Formula & Symmetry & System & Theory & Remark & Result & lab value \\
\hline
HgZn5Te6 & P-4m2 & neutral Te vacancy (site 2 of 3), 24-atom cell & hybrid DFT (HSE06) & - & calculated largest energy gap near the Fermi level 1.619 eV; calculated HOMO-LUMO energy gap ΔE$_{HL}$ 1.619 eV & - \\
tetragonal CaMgP & I4/mmm & - & MACE-MPA-0 (machine-learned potential) & - & elastic stiffness c44 38.84 GPa; ν$_{VRH}$ 0.191; polycrystalline longitudinal sound velocity 6.519 km s⁻¹; transverse sound velocity v$_t$ of the polycrystalline aggregate 4.029 km s⁻¹; elastic-constant Debye temperature T$_D$ 477.3 K & - \\
orthorhombic ordered Sn$_{0.2}$Si$_{0.8}$ & Imma & neutral interstitial Si, calculated in a cell of 50 atoms & DFT (LDA) & doubtful & total spin magnetic moment of the cell 0.000 Bohr magnetons & - \\
monoclinic lithium metatitanate & C2/c & neutral vacancy on the Li sublattice (site 2 of 2), calculated in a cell of 36 atoms & AM05 & doubtful & total spin magnetic moment of the cell 0.246 Bohr magnetons; largest local spin magnetic moment μ$_{spin}$ 0.027 Bohr magnetons & - \\
rhombohedral TiBi$_2$FeO$_6$ & R3 & neutral vacancy on the Bi sublattice (site 2 of 2), 30 atoms per supercell, pure elements as reference & r2SCAN+rVV10 & doubtful: it includes the strain energy of another functional's geometry & formation energy E$_f$ 0.23 eV & - \\
orthorhombic V$_2$Ru$_5$Ir & Amm2 & neutral vacancy on the Ir sublattice, calculated in a cell of 32 atoms & DFT (LDA) & - & average DOS within approximately ±0.4 eV of the Fermi level 1.101 states/eV per atom & - \\
monoclinic W$_6$Ag & C2/m & - & hybrid DFT (HSE06) & - & calculated bandgap energy 0.00 eV & - \\
tetragonal ScMnRuSi$_2$(100) surface & I-4m2 & 7.7 Å thick film & DFT-PBEsol & - & work function Φ 4.51 eV & - \\
tetragonal YPd$_7$Si$_2$ & I4/mmm & neutral H at an interstitial site, calculated in a cell of 30 atoms & DFT-PBEsol & - & average DOS within approximately ±0.4 eV of the Fermi level 0.278 states/eV per atom & - \\
rhombohedral Y$_8$Ge$_3$TeSe$_4$ & R-3m & S incorporated on the Se sublattice (site 1 of 2), 1 of 8 replaced & r2SCAN+SOC & - & average DOS within approximately ±0.4 eV of the Fermi level 0.245 states/eV per atom & - \\
orthorhombic CaPtGe(100) surface & Imm2 & 6.5 Å thick film & hybrid DFT (HSE06) & - & calculated bandgap energy 0.00 eV & - \\
monoclinic Mn$_4$CuO$_8$(100) surface & C2/m & 7.6 Å thick film & DFT (r2SCAN) & doubtful: it includes the strain energy of another functional's geometry & surface formation energy 0.94 J/m2 & - \\
La2 Ni1 O6 Ru1 & #14 & (010) face, 11.3 Å thick film & hybrid DFT (HSE06) & - & ionisation energy 5.35 eV & - \\
trigonal Zr$_3$Ta$_2$AlC$_2$ & P3m1 & - & DFT (LDA) & doubtful: it includes the strain energy of another functional's geometry & E$_f$ -0.51 eV per atom & - \\
rhombohedral zinc(II) oxide & R3m & neutral vacancy on the Zn sublattice (site 2 of 3), calculated in a cell of 24 atoms & DSH & doubtful & calculated largest energy gap near the Fermi level 1.550 eV & undoped ZnO (hexagonal, P63mc): band gap 3.3 eV \\
monoclinic ordered Sn$_{0.5}$Ge$_{0.5}$O$_2$ & C2/m & neutral interstitial Ge, 36 atoms per supercell, pure elements as reference & hybrid DFT (HSE06) & - & formation energy E$_f$ -0.06 eV & - \\
trigonal Cd$_5$ZnTe$_6$ & P31m & - & hybrid DFT (HSE06) & - & calculated minimum direct band gap 1.601 eV & - \\
tetragonal Ti$_2$NbCN$_2$ & I4mm & - & PET-OMat-S (machine-learned potential) & - & Hill-averaged shear modulus G$_H$ 160.8 GPa; Hill-averaged Young's modulus 400.0 GPa; elastic stiffness c11 498.1 GPa; elastic stiffness c12 191.9 GPa; elastic stiffness c13 133.5 GPa; elastic stiffness c33 442.2 GPa & - \\
orthorhombic ordered InAs$_{0.5}$Sb$_{0.5}$(110) surface & Pmc2$_1$ & 3.9 Å thick film & HSEsol & - & calculated bandgap energy 1.86 eV & InAs0.5Sb0.5 (alloy, zinc blende, F-43m): band gap 0.11 eV (film, 5 K, magneto-infrared transmission) \\
monoclinic La$_3$Ni$_4$Si$_2$(010) surface & C2/m & 4.0 Å thick film & r2SCAN+rVV10 & - & work function Φ 2.85 eV & - \\
Ti$_3$Nb$_3$GeSi$_2$ & - & (10-10) film, film thickness ~12 Å, plane indexed on the ordered lattice, Sn replacing the outermost Si atoms & hybrid DFT (HSE06) & - & calculated bandgap energy 0.00 eV & - \\
orthorhombic Mg$_3$IrCu & Cmcm & - & r2SCAN+SOC & - & average DOS within approximately ±0.2 eV of the Fermi level 0.389 states/eV per atom & - \\
monoclinic Ba$_2$SrSn$_2$Sb$_4$ & C2/m & Ge incorporated on the Sb sublattice (7-fold site), 1 of 16 replaced & DFT-PBEsol & - & substitution energy E$_{sub}$ 0.25 eV & - \\
orthorhombic Hf$_3$AlN & Cmcm & - & r2SCAN+SOC & - & average DOS within approximately ±0.4 eV of the Fermi level 0.467 states/eV per atom & - \\